Simulation summary

formula	symmetry	system	functional	remark	result	experimental value
GeSi₂N₄	Pm, monoclinic	pressurized to 4.5 GPa	GLLB-SC	-	calculated smallest direct gap 6.119 eV	-
In2Ga3AsN4	P1	-	DFT (PBEsol)	doubtful: the gap is so narrow that the bands may be inverted	hole mass (harmonic mean over directions) 0.077 m_e	-
B1 KF	-	pressurized to 4 GPa	GW (G₀W₀@PBE)	-	calculated band gap 10.28 eV	KF (Fm-3m) at ambient pressure: optical gap = 9.8 eV (lowest absorption peak)
Ta₃WMo₃	R3m, rhombohedral	biaxially strained by -2.25% in the (0001) plane, cell otherwise fixed	EAM (force field)	-	energy relative to the unstrained cell 29.83 meV/atom; mean in-plane stress, positive in tension -13.46 GPa	-
Cu2Co3Ni3	R-3m	-	DFT (PBE)	-	density of states within about 0.2 eV of the Fermi level 1.330 states/eV per atom; spin polarisation near the Fermi level -76.03 %; largest spin moment on one atom 1.850 μB	-
Nb₂O₅	Pmmn, orthorhombic	-	DFT (PBEsol)	-	hole mass (harmonic mean over directions) 2.147 m_e	-
Mg₄SeTe₃	P3m1, trigonal	(0001) plane strained biaxially by -0.75%	DFT (PBE)	-	lattice constant a 4.487 Å; lattice constant c 14.77 Å; density 3.603 g/cm³; mean distance to the nearest neighbour 2.721 Å; shortest distance from Se to its first shell of neighbours 2.591 Å; longest distance from Se to its first shell of neighbours 2.680 Å	-
Pd₄GeSi₃	Pm, monoclinic	-	LAK	doubtful: it includes the strain energy of another functional's geometry	energy of formation -0.30 eV per atom	-
WMoSe₄	-	sheet, uniaxial strain of +1.5% in the sheet plane, transverse to the shortest primitive vector	DFT (PBE)	-	calculated band gap 1.40 eV	-
zinc-blende SiGe	-	(001) plane strained biaxially by -1.5%	PET-OMAD-S (machine-learned potential)	-	energy relative to the unstrained cell 3.931 meV/atom; mean in-plane stress, positive in tension -2.021 GPa	-
GaAlN₂	P3m1, trigonal	(11-20) plane strained biaxially by +2%	SevenNet-0 (machine-learned potential)	-	volume 11.5 Å³ per atom	-
Al₂AsSb	P3m1, trigonal	-	WC	-	mean electron mass 0.09 electron masses	-
K₂Sn₂AsSb	P3m1, trigonal	uniaxial [1-100] strain of +1%	PET-OMAD-S+D3(BJ) (machine-learned potential)	-	volume 31.3 Å³ per atom	-
NaAlSi	P4/nmm, tetragonal	+1.5% axial strain along [001] at fixed cross-section	DFT (PBEsol)	-	density of states within about 0.2 eV of the Fermi level 0.144 states/eV per atom	-
zinc-blende GaN	F-43m, cubic	-	GW (G₀W₀@LDA)	-	calculated smallest direct gap 2.778 eV	band gap = 3.3 eV (zincblende, direct)
Mn₄N	Pm-3m, cubic	(111) plane strained biaxially by +2.4%	DFT (PBE)	doubtful	density of states at the Fermi level 1.098 states/eV per atom; spin polarisation near the Fermi level 59.67 %; largest spin moment on one atom 3.250 μB	unstrained Mn4N (Pm-3m): ordered moment = 3.7 μB (for Mn, 300 K, corner Mn site, neutron diffraction)
MgNiCr₄O₈	F-43m, cubic	-	BLYP	doubtful: it includes the strain energy of another functional's geometry	energy of formation -1.99 eV per atom	-
Cd₂Hg₂S₂TeSe	Pm, monoclinic	uniaxial [001] strain of +0.8%	hybrid DFT (HSE06)	-	calculated band gap 0.00 eV	-
NbTi3Si2Ge2	Pmmm	-1.5% uniaxial strain along [001]	DFT (PBE)	-	longest distance from Ge to its first shell of neighbours 2.967 Å; mean transverse strain 0.640 %	-
InGa₃Te₄	P3m1, trigonal	biaxially strained by +1.6% in the (0001) plane, cell otherwise fixed	PBE+D3(BJ)	-	energy relative to the unstrained cell 3.821 meV/atom; mean in-plane stress, positive in tension 1.240 GPa	-
SnGe₃Se₃Te	Pm, monoclinic	-	DFT (LDA)	-	energy of formation -0.19 eV per atom	-
TaWC2	P4/mmm	-	PET-OMat-S (machine-learned potential)	-	energy of formation -0.17 eV per atom	-
Mg2SnGeO6	R3	-	PET-OMat-S (machine-learned potential)	-	lowest optical phonon at the zone centre (negative if imaginary) 160.9 cm⁻¹	-
3C-SiC	-	-	DFT (PBEsol)	-	calculated band gap 1.23 eV	band gap = 2.39 eV (3C)